When tetragonal LuAu2B2C in #139 is calculated with DFT (LDA), the theoretical E_gap is 0.00 eV.

When tetragonal Si3C in #115 ((001) plane strained biaxially by +3.6%) is calculated with DFT (LDA), the theoretical E_gap is 0.00 eV.

We ran PBE+D3(BJ) on Mo2Se3Te in P3m1 (P3m1 order with 24% unlike pairs) and found that its theoretical E_gap is 0.56 eV. Measurements on Mo2Se3Te (alloy, P63/mmc) find an optical gap of 1.42 eV (1 layer, photoluminescence peak).

When monoclinic GeSi4C5 in #8 is calculated with HSE06@PBE, the theoretical E_gap is 2.33 eV.

We ran HSE06@PBE on zinc-blende aluminum arsenide and found that its theoretical E_gap is 2.14 eV. In the lab, AlAs (F-43m) shows a band gap of 2.16 eV (298 K).

We ran PBE0 on marcasite FeS2 in Pnnm (+0.8% uniaxial strain along [001]) and found that its theoretical E_gap is 2.78 eV.

When hexagonal HfTa2NbN4 in #187 (+3.6% biaxial (0001) strain at constant perpendicular cell length) is calculated with DFT-PBEsol, the theoretical E_gap is 0.00 eV.

We ran DFT-PBEsol on monoclinic LiVP3O10H in #5 and found that its theoretical E_gap is 0.00 eV.

When orthorhombic ScInN2 in #31 (+1.6% strain applied along the [001] axis) is calculated with DFT-PBEsol, the theoretical E_gap is 1.46 eV.

We ran GW (G₀W₀@LDA) on trigonal CdZn2Se3 in #156 and found that its theoretical E_gap is 1.54 eV.

We ran DFT (LDA) on Ti3IrSi4 in Pm (-1% uniaxial strain along [001]) and found that its theoretical E_gap is 0.00 eV.

We ran DFT-PBEsol on monoclinic BaSnP2O8 in #12 and found that its theoretical E_gap is 3.92 eV. As measured, it has an optical gap of 3.65 eV (UV absorption edge, UV-Vis absorption).